First-principles data

At the revPBE level, LaCu4Ni [Cmmm] (-3% biaxial strain in the (001) plane) shows a D(E) averaged from about 0.2 eV below to about 0.2 eV above EF of 0.532 states/eV per atom.
At the GFN1-xTB (tight binding) level, Ti2V2AlN3 [P63mc] shows a cell volume per atom of 9 Å3/atom.
According to SCAN, CaPbNb₂O₆ [P4/mmm, no. 123] (remark: doubtful: it includes the strain energy of another functional's geometry) has an energy difference ΔE with respect to the P4mm phase of 3.62 meV/atom.
At the r2SCAN+D3(BJ) level, ordered Sb₂Se₀.₅Te₂.₅ [P1, no. 1] (+1% biaxial strain in the (010) plane) shows a longest Se bond length in the first coordination shell of 2.865 Å and a (010) out-of-plane strain of -0.685 %.
At the AM05 level, TiZr₂MoB₈ [Pmmm, no. 47] (remark: doubtful: it includes the strain energy of another functional's geometry) shows a formation energy per atom of -1.0 eV per atom.
At the DFT (r2SCAN) level, Ti8CN3 [C222] (+3.6% biaxial strain in the (001) plane) shows a longest C bond length in the first coordination shell of 2.113 Å and a (001) out-of-plane strain of -2.517 %.
According to DFT (PBEsol), FeCoTe₂ [Imm2, no. 44] (+2.4% biaxial strain in the (001) plane) has a D(E) averaged from about 0.2 eV below to about 0.2 eV above EF of 0.945 states/eV per atom, a spin polarization near EF of -8.29 %, a maximum local spin moment of 1.738 μ_B, a strain-induced change in total energy of 11.86 meV/atom and an average of the two in-plane principal stresses (tension taken as positive) of 4.374 GPa.
At the DFT (PBEsol) level, Na₆SnWO₈ [P2, no. 3] shows a cell parameter a of 5.451 Å, a cell parameter along the b axis of 6.601 Å, a length of lattice vector c of 5.783 Å, a crystallographic density Dx of 4.814 g/cm³, a mean nearest-neighbour (NN) spacing of 2.087 Å and a ∠(a, c) of the conventional cell of 109.5 deg.
At the HSE06@PBE level, K₂PtC₂ [P3̄m1, no. 164] shows a computed Eg (direct) of 1.729 eV.
In the lab, TaCo2Al (Fm-3m) shows an ordered moment of 0.75 μB (for Co). At the DFT (r2SCAN) level, TaCo2Al [P4/mmm] shows a second-order elastic constant C12 of 102.7 GPa, a second-order elastic constant C13 of 150.6 GPa, a second-order elastic constant C33 of 300.8 GPa, a second-order elastic constant C44 of 127.2 GPa, a maximum local spin moment of 1.180 μ_B and an isotropic Poisson ratio (VRH) of 0.274.
At the DFT (PBEsol) level, Fe₃Co₂Ni₇ [Amm2, no. 38] (-1% uniaxial strain along [001]) shows a D(E) averaged from about 0.4 eV below to about 0.4 eV above EF of 0.822 states/eV per atom, a spin polarization near EF of -49.91 %, a maximum local spin moment of 2.745 μ_B, a strain-induced change in total energy of 1.078 meV/atom and a σ (uniaxial, tension positive) of -2.956 GPa.
According to MEAM (force field), MnCoNi₆ [Pmm2, no. 25] has a cell volume per atom of 11 Å3/atom.
According to DFT (PBEsol), WNb₆ [Fmmm, no. 69] has a cell volume per atom of 17 Å3/atom.
At the r2SCAN+rVV10 level, ZrSi₃O₈ [Cmmm, no. 65] shows a θD from the mean sound velocity of 940.9 K.
According to PET-OMat-S (machine-learned potential), CuCrAsI [R3m, no. 160] has a second-order elastic constant C44 of 18.19 GPa, an isotropic Poisson ratio (VRH) of 0.345, an isotropic aggregate VP of 3.582 km s⁻¹, a transverse wave speed cT in a polycrystalline solid of 1.744 km s⁻¹ and a θD from the mean sound velocity of 206.0 K.
According to DFT (PBEsol), CaFe4Sb12 [Im-3] has a net spin moment of 0.1 μ_B/atom.